DFT results

With TM, we obtain for Ti₅Rh₄Pt in P4/mmm an electronic DOS in a window of about ±0.2 eV centered on the Fermi energy of 1.125 states/eV per atom.

Calculations on Zn₃InAlSe₆ in R3 (-1.5% biaxial strain in the (0001) plane) with DFT (PBEsol) yield a threshold energy for strong absorption (10 per micrometer) of 2.805 eV, a reflectivity R(λ = 589 nm) of 26.63 %, an index of refraction n for 589 nm light of 3.122, an extinction coefficient κ (λ = 589 nm) of 0.170, an index of refraction n for 193 nm light of 1.980 and an extinction coefficient κ (λ = 193 nm) of 2.345.

With SevenNet-l3i5 (machine-learned potential), we obtain for Rh₅Pt₄ in I4/mmm a V/N of 14.9 Å^3/atom.

Calculations on Tl2ZnF4 in I4/mmm (-1% biaxial strain in the (001) plane) with hybrid DFT (HSE06) yield a strain component in the direction normal to (001) of 1.565 %.

Calculations on Ba₃Ni₂O₆ in I4/mmm with HLE17 yield an electronic DOS in a window of about ±0.4 eV centered on the Fermi energy of 0.576 states/eV per atom, a DOS spin polarization near E_F of 24.43 % and a highest spin moment of any atom of 0.952 Bohr magnetons.

With DFT (r2SCAN), we obtain for ordered Mg₀.₂Cd₀.₄Hg₀.₄S in R3m a V/N of 25.1 Å^3/atom.

With DFT (PBEsol), we obtain for cubic antiperovskite Ca₃GeO (+2% biaxial strain in the (001) plane) a reflectivity R(λ = 589 nm) of 38.35 %, an index of refraction n for 589 nm light of 3.308, an extinction coefficient κ (λ = 589 nm) of 1.704, an index of refraction n for 193 nm light of 1.011 and an extinction coefficient κ (λ = 193 nm) of 1.641.

With GFN1-xTB (tight binding), we obtain for SnGe₄Si₇ in P3m1 (+3% biaxial strain in the (0001) plane) a calculated energy band gap of 0.16 eV.

With SevenNet-l3i5 (machine-learned potential), we obtain for ZnGaSnBi3 in Imm2 a V/N of 35.2 Å^3/atom.

With DD-r2SCANH, we obtain for Ba₄AsI₅ in Immm a calculated smallest valence-to-conduction band gap at the same k-point of 2.792 eV.

With DFT (LDA), we obtain for SnSeTe in P1 (remark: doubtful: it includes the strain energy of another functional's geometry) a formation enthalpy of -0.22 eV/atom.

Calculations on Mg4CdZnS6 in P2/m with DFT (r2SCAN) yield a calculated energy band gap of 1.99 eV.

With hybrid DFT (HSE06), we obtain for Zr₃AlN in Cmcm (+3% uniaxial strain along [001]) an electronic DOS in a window of about ±0.2 eV centered on the Fermi energy of 0.371 states/eV per atom, a strain energy of 10.23 meV/atom and a uniaxial normal stress (compression negative) of 6.113 GPa.

With HSE06+D3, we obtain for CCl2F2 in Fdd2 (at 4 GPa) a longest Cl–neighbour distance in the first coordination sphere of 1.725 Å and a dilatation ΔV/V of -23.20 %.

Calculations on Sr2BiNbO6 in C2/m with hybrid DFT (HSE06) yield a calculated energy band gap of 2.95 eV.

Calculations on Ca₃Mn₂FeO₉ in P3m1 with hybrid DFT (HSE06) yield a calculated energy band gap of 0.00 eV.

With PET-OMat-S (machine-learned potential), we obtain for TaCrSi₃C₅ in P3m1 a K_0 of 183 GPa.

With DFT (r2SCAN), we obtain for CoAu₂Sn₄ in C2/m an average nearest-neighbor distance at the 8-coordinate Co site of 2.639 Å.

With DFT (r2SCAN), we obtain for Ni₅Cu₃In₄ in P3m1 a formation enthalpy of -0.03 eV/atom.

Calculations on W4Ir2PtAg in Pmm2 (-0.5% biaxial strain in the (001) plane) with DFT (r2SCAN) yield a V/N of 15.2 Å^3/atom.

In the lab, C4H5N3O2 (P1) at ambient pressure shows a volume of 9.69 Å³/atom (105 K, diffraction). With PET-OMat-S+D3(BJ) (machine-learned potential), we obtain for C4H5N3O2 in P1 (at 6 GPa) (remark: doubtful: it relaxed to a cell whose proportions differ from the given one's by over 8%) a V/N of 7.6 Å^3/atom.

With DFT (PBEsol), we obtain for PbZn₂SnSe₄ in Pmmm a formation enthalpy of -0.33 eV/atom.

Calculations on Fe₄Cd₃Ge in P4/mmm (on the lattice of Fe4Al3Ge) with PET-OMat-S (machine-learned potential) yield a K_0 of 296 GPa.

Calculations on PbNiC2O6 in R-3m (at 2.5 GPa) with DFT (PBEsol) yield a magnetization M of 0.20 μ_B/atom.